Calculated properties

[HSE06] Sb4MnSe8 in R-3m, +1.6% (0001) biaxial strain: calculated VBM–CBM gap = 0.00 eV
[rVV10] C14H10Br4FeS9 in P-1, P = 2 GPa: calculated VBM–CBM gap = 0.00 eV
[HSE12] MnP-type MoAs in Pnma: calculated VBM–CBM gap = 0.00 eV
[HSE06] Cr3Pt13 in Amm2, cell parameters taken from Cr3Ir13: calculated VBM–CBM gap = 0.00 eV
[rev-vdW-DF2] ZnHgSe2 in P21/m: calculated VBM–CBM gap = 0.31 eV
[TM] Sc3O in P63/mcm: calculated VBM–CBM gap = 0.00 eV
[HSE06] PbS2O8 in C2/m: calculated VBM–CBM gap = 2.47 eV
[mBJ] YTiTa2O8 in I-4: calculated VBM–CBM gap = 2.08 eV
[r²SCANh] CdIn4Se7 in C2/c: calculated VBM–CBM gap = 1.15 eV
[HSE06] CrFCl2 in Immm: calculated VBM–CBM gap = 3.38 eV
[PBEsol+D3] Ag3Cu3P2S8 in P1: calculated VBM–CBM gap = 1.33 eV [observed: Ag1.5Cu1.5PS4 (alloy, Pmn21): band gap = 2.37 eV (diffuse reflectance)]
[r2SCAN] LiCaBN2 in I-4m2: calculated VBM–CBM gap = 2.66 eV
[DD-r²SCANH+SOC] Pb2CdS2Se in Imm2, [001], [100] shear strain component = +0.75%: calculated VBM–CBM gap = 0.88 eV
[LDA] Co4Ga in I4/m, non-spin-polarized: calculated VBM–CBM gap = 0.00 eV
[r²SCANh] CaSeO3 in P21/c: calculated VBM–CBM gap = 5.57 eV
[HSE06] AgAlPbSe4 in I-4: calculated VBM–CBM gap = 1.34 eV
[PBEsol+DMFT] MnFe3Co3Ni in P4mm: calculated VBM–CBM gap = 0.00 eV
[HSE06] Cs3K2AgSb2 in R-3m, -2.4% (10-10) biaxial strain: calculated VBM–CBM gap = 1.66 eV
[LDA] CuN3 in I41/amd, P = 8 GPa: calculated VBM–CBM gap = 0.87 eV [observed: CuN3 (I41/a) at ambient pressure: band gap = 4.17 eV]
[MVS] Ta2MoPd9 in P4/mmm: calculated VBM–CBM gap = 0.00 eV
[PBEsol] RbIr3O6 in C2/m: calculated VBM–CBM gap = 0.00 eV
[r2SCAN] SrCa3Ge4O12 in Pm: calculated VBM–CBM gap = 2.46 eV
[DD-PBE0] C4H4I2HgN2 in C2/c: calculated VBM–CBM gap = 3.59 eV
[HISS] HfCo5 in F-43m: calculated VBM–CBM gap = 0.00 eV
[HSE06] Pb5Se4Te in P-6m2: calculated VBM–CBM gap = 1.23 eV
[HSE06] FeCo3Ag in Cmcm: calculated VBM–CBM gap = 0.00 eV
[PBEsol] MgCu2SiS2TeSe in Cc: calculated VBM–CBM gap = 0.00 eV
[LC-ωPBE] Sc8Te3Se9 in C2: calculated VBM–CBM gap = 5.66 eV
[r2SCAN] LiAcFeH6 in P3m1, -1.5% uniaxial strain along [0001], other dimensions held: calculated VBM–CBM gap = 1.10 eV
[PBEsol+DMFT] Rh2Ni in C2/m: calculated VBM–CBM gap = 0.00 eV
[PBEsol+SOC] Co2Pt in P-3m1, (0001)-plane biaxial strain: +2%, cell clamped out of plane: calculated VBM–CBM gap = 0.00 eV
[r2SCAN] Rh4Ni3 in Cm, P = 7.5 GPa: calculated VBM–CBM gap = 0.00 eV